matlockite-type lead fluorobromide / GGA-PBEsol / average volume per atom: 21.6 Å^3/atom [measured: volume 22.10 Å³/atom (diffraction)]
AuLaSb2 (space group P4/nmm) / r2SCAN, corrected for spin-orbit coupling / ΔEf: -0.87 eV per atom
Ba3V2O8 (space group R-3m) / SCAN / average volume per atom: 15.8 Å^3/atom [measured: volume 15.79 Å³/atom (diffraction)]
Ir2La (space group Fd-3m) / r²SCAN / energy required to separate the solid into free neutral atoms: 6.84 eV per atom
rhombohedral bismuth telluride (space group R-3m) / revPBE (remark: it relaxed far from the starting structure) / ΔEf: -0.26 eV per atom [measured: formation enthalpy -18.7 kcal/mol (rhombohedral, 298 K)]
niobium triselenide (space group P21/m) / revPBE+D3 / average volume per atom: 20.1 Å^3/atom [measured: volume 21.39 Å³/atom (diffraction)]
Mn2Al3Si3O14H3 (space group P21/m) / r2SCAN0 / unit-cell parameter a: 8.595 Å / b: 5.716 Å / cell parameter along the c axis: 9.640 Å / lattice parameter β: 109.12 deg
3C-silicon carbide / vdW-DF-cx / average volume per atom: 10.4 Å^3/atom [measured: volume 10.35 Å³/atom (diffraction)]
ferrosilite (ferrous metasilicate) (space group Pbca) / r2SCAN+U / unit-cell parameter a: 5.258 Å / b: 18.475 Å / cell parameter along the c axis: 9.092 Å [measured: a = 5.236 Å (293 K, powder X-ray diffraction, on the paper's own axes)]
B1 manganese(II) oxide / r2SCAN+U / TO phonon frequency at Γ: 256 cm^-1 [measured: zone-centre TO phonon 262 cm⁻¹ (infrared reflectivity oscillator fit)]
CuPbAsS3 (space group Pmn21) / r2SCAN+D3 / unit-cell parameter a: 7.590 Å / b: 8.051 Å / cell parameter along the c axis: 8.770 Å [measured: a = 7.636, b = 8.081, c = 8.747 Å (diffraction, on the paper's own axes)]
marcasite-type iron diselenide / HSE06+D3 / characteristic Debye temperature Θ: 499 K [measured: Debye temperature 366 K (calorimetric, near 0 K, from T^3 law)]
chalcopyrite copper indium sulfide (space group I-42d) / optB88-vdW / ΔEf: -0.55 eV per atom [measured: formation enthalpy -221.7 kJ/mol, or -0.5744 eV/atom]
SnZrS3 (space group Pnma) / HSE06+D3 / theoretical bandgap: 1.28 eV [measured: band gap 1.16 eV (powder, optical measurement)]
sillenite bismuth silicon oxide / GGA-PBE / rigidity modulus μ of the isotropic aggregate: 25.2 GPa / tensile modulus (isotropic): 65.0 GPa / polycrystalline Poisson's ratio ν: 0.288 / elastic stiffness coefficient c11: 104 GPa / elastic stiffness coefficient c12: 24.7 GPa / elastic stiffness coefficient c13: 24.7 GPa [measured: shear modulus 33 GPa, Young's modulus 84 GPa, Poisson's ratio 0.28, C11 129.8 GPa, C12 28 GPa (295 K)]
rock-salt LiBr (space group Fm-3m) / r2SCAN+D3 / rigidity modulus μ of the isotropic aggregate: 20.8 GPa / tensile modulus (isotropic): 50.7 GPa / polycrystalline Poisson's ratio ν: 0.220 / elastic stiffness coefficient c11: 54.7 GPa / elastic stiffness coefficient c12: 17.9 GPa / elastic stiffness coefficient c13: 17.9 GPa [measured: shear modulus 15.02 GPa (NaCl structure, polycrystal, 298 K, Voigt-Reuss-Hill average of single-crystal constants, from single-crystal elastic constants), Young's modulus 37.67 GPa (NaCl structure, polycrystal, 298 K, Voigt-Reuss-Hill average of single-crystal constants, from single-crystal elastic constants), Poisson's ratio 0.256 (298 K, isotropic value quoted from compiled elastic data), C11 39.4 GPa (rocksalt), C12 18.8 GPa (single crystal, 298 K)]
Ba(IO3)2·H2O (space group C2/c) / r2SCAN+D4 / average volume per atom: 14.7 Å^3/atom [measured: volume 14.91 Å³/atom (diffraction)]
cubic strontium fluoride, r2SCAN-optimized structure / G₀W₀@r2SCAN / theoretical direct band gap: 11.20 eV
CdCl2-type nickel iodide (space group R-3m), structure optimized with r2SCAN+rVV10+U / r2SCAN+U+rVV10 with independent particles and r2SCAN+U+rVV10's gap, where absorption reaches 1 per μm (remark: by direct transitions alone, 0.40 eV above the indirect gap) / theoretical optical band gap energy: 2.03 eV [measured: band gap 1.8 eV (single crystal, 100 K, photoconductivity)]
spinel Sc2ZnS4 / AM05 / average volume per atom: 20.2 Å^3/atom
Na2Ti2As2O (space group I4/mmm) / B3LYP / theoretical bandgap: 0.75 eV
orthorhombic Ag2SO4 (space group Fddd) / vdW-DF-cx / unit-cell parameter a: 5.491 Å / b: 11.122 Å / cell parameter along the c axis: 12.455 Å [measured: a = 5.82 Å (oF56, on the paper's own axes)]
InMnNi2 (space group Fm-3m) / LAK / unit-cell parameter a: 6.160 Å [measured: a = 6.069 Å (cubic L2_1 austenite, powder, 300 K, XRD)]
baddeleyite (zirconia) / r2SCANh / unit-cell parameter a: 5.145 Å / b: 5.212 Å / cell parameter along the c axis: 5.318 Å / lattice parameter β: 99.37 deg [measured: a = 5.147, b = 5.205, c = 5.319 Å (powder XRD, on the paper's own axes)]